DFT results

* Heusler Pd<sub>2</sub>MnSn: BEEF-vdW average volume per atom 17.0 Å3/atom [experiment: volume = 16.25 Å³/atom (diffraction)]
* TbN in Fm-3m: PBEsol c<sub>33</sub> 364 GPa, c<sub>44</sub> 120 GPa, c<sub>66</sub> 120 GPa
* MnGeP2 in I-42d, on the r2SCAN structure: r2SCANh theoretical smallest direct gap 2.21 eV
* La3Se4 in I-43d: rVV10 a-axis length 9.187 Å [experiment: a = 9.06 Å (diffraction)]
* rocksalt SrO: MS2 a-axis length 5.156 Å [experiment: a = 5.15 Å (rock salt)]
* zircon ErVO<sub>4</sub>: revTPSS average volume per atom 13.1 Å3/atom [experiment: volume = 13.17 Å³/atom (diffraction)]
* alpha-CdSO₄: rev-vdW-DF2 heat of formation -1.43 eV/atom [experiment: formation enthalpy = -933.4 kJ/mol (single crystal, 298 K)]
* cubic Cs in Im-3m: HSE06+D3 average volume per atom 110.0 Å3/atom [experiment: volume = 111.66 Å³/atom (78 K, diffraction)]